Calculated properties

| Crystal | Symmetry | System | Theory | Remark | Result | experimental value |
|---|---|---|---|---|---|---|
| CdZn2Te3 | I-4m2 | +3% shear strain between [001] and [110] | HSEsol | - | computed band gap 1.82 eV | - |
| Cd2ZnTe3 | I-4m2 | - | PET-OMat-S (machine-learned potential) | - | volume 34.0 Å³ per atom | - |
| β-TiCl3 | P63/mcm | on the lattice of ZrCl3 | PBE+D3(BJ) | - | mean distance to the nearest neighbour 2.425 Å; mean distance from the Ti site to its 6 nearest neighbours 2.425 Å | - |
| NaInF4 | #166 | - | DFT (PBE) | doubtful | lowest optical phonon at the zone centre (negative if imaginary) 125.6 cm⁻¹ | - |
| ZnSnO3 | #12 | -3% [001] uniaxial strain | DFT (LDA) | - | computed smallest direct gap 0.890 eV | unstrained ZnSnO3 (R-3): band gap = 3.7 eV (powder, optical absorption) |
| 2H-ZnSe | - | biaxial ε∥ = +1.5%, (0001) plane | DFT (PBEsol) | - | lattice constant a 4.039 Å; lattice constant c 6.481 Å; density 5.235 g/cm³; mean distance to the nearest neighbour 2.451 Å; shortest distance from Zn to its first shell of neighbours 2.451 Å; longest distance from Zn to its first shell of neighbours 2.462 Å | unstrained ZnSe (P63mc): a = 4.003, c = 6.54 Å (single crystal); unstrained ZnSe (wurtzite, P63mc): density = 5.26 g/cm³ (300 K) |
| Ag5Cl3I2 | #71 | biaxial ε∥ = +1%, (001) plane | DFT (PBEsol) | doubtful | hole mass (harmonic mean over directions) 0.581 m_e | - |
| Ge7Si3 | #160 | biaxial ε∥ = -3%, (0001) plane | PET-MAD-S 1.6 (machine-learned potential) | - | energy relative to the unstrained cell 21.84 meV/atom; mean in-plane stress, positive in tension -5.604 GPa | - |
| ZrSnS4 | #10 | pressure: 0.5 GPa | PBE+D3(BJ) | without LO-TO splitting | highest zone-center phonon 330 cm⁻¹ | - |
| GaAl2As3 | #156 | cell parameters taken from GaAl2P3 | DFT (PBEsol) | - | mean distance to the nearest neighbour 2.363 Å; mean distance from the As site to its 4 nearest neighbours 2.365 Å | - |
| Sn3SSe5 | #146 | biaxial ε∥ = -1.5%, (0001) plane | PBE+D3 | - | hole mass (harmonic mean over directions) 0.467 m_e; energy relative to the unstrained cell 4.232 meV/atom; mean in-plane stress, positive in tension -1.757 GPa | - |
| Sn5Ge3 | #215 | biaxial ε∥ = +1.2%, (001) plane | DFT (PBEsol) | - | density 5.524 g/cm³; mean distance to the nearest neighbour 2.692 Å; shortest distance from Sn to its first shell of neighbours 2.678 Å; longest distance from Sn to its first shell of neighbours 2.790 Å; strain normal to the (001) plane -1.150 % | - |
| VWSe4 | #65 | - | DFT (PBEsol) | - | magnetic moment 0.06 μB per atom | - |
| R8 Si | - | - | DFT (PBE) | without LO-TO splitting | highest zone-center phonon 469 cm⁻¹ | Si (Fd-3m): highest zone-centre phonon = 520 cm⁻¹ (Raman scattering) |
| CdBe2N2 | #164 | - | DFT (PBEsol) | - | elastic Debye temperature 569.2 K | - |
| zinc-blende CdSe | - | -0.5% [110] uniaxial strain | rVV10 | - | volume 30.0 Å³ per atom | unstrained CdSe (P63mc): volume = 28.05 Å³/atom (diffraction) |